DFT results

At the DFT-HSE06 level, Tl4TeO5 (space group P-1) shows a calculated minimum direct band gap of 1.82 eV.
At the DFT-HSE06 level, orthorhombic Pb$_3$K$_5$As$_3$ (space group Pnma) shows a calculated minimum direct band gap of 1.25 eV.
At the DFT-HSE06 level, rhombohedral Sn$_2$MgCaN$_4$ (space group R$\bar{3}$m) shows a calculated minimum direct band gap of 2.92 eV.
According to DFT-HSE06, tetragonal tantalum borate (space group I$\bar{4}$) has a calculated minimum direct band gap of 6.45 eV.
According to DFT-r2SCAN, monoclinic W$_2$GaLiO$_8$ (space group P2/c) has a calculated minimum direct band gap of 3.67 eV.
At the DFT-HSE06 level, triclinic BaLiP$_7$ (space group P$\bar{1}$) shows a calculated minimum direct band gap of 2.70 eV.
According to DFT-HSE06, Ba2LaPaO6 (space group Fm-3m) has a calculated minimum direct band gap of 5.02 eV.
At the DFT-HSE06 level, cubic TaRb$_2$SbO$_6$ (space group Fm$\bar{3}$m) shows a calculated minimum direct band gap of 3.98 eV.
In the lab, Li2CO3 (C2/c) shows an optical gap of 7.5 eV (roughly, between 7.1 and 7.6 eV by the onset's assumed shape, at 295 K, by reflection electron energy loss spectroscopy) and a density of 2.111 g/cm³ (298 K). At the r2SCAN0 level, monoclinic lithium carbonate (space group Cm) shows a calculated minimum direct band gap of 8.54 eV and a density of 2.23 g cm⁻³.
According to r2SCAN+rVV10, rhombohedral SnBr$_3$ (space group R$\bar{3}$) has a calculated minimum direct band gap of 1.50 eV.
According to DFT-PBEsol, triclinic sodium pyrosulfate (space group P1) has a calculated minimum direct band gap of 5.20 eV.
When CdGeAs2 (I-42d) is measured, the band gap is 0.57 eV. At the DFT-HSE06 level, chalcopyrite cadmium germanium arsenide (space group I$\bar{4}$2d) shows a calculated minimum direct band gap of 0.52 eV.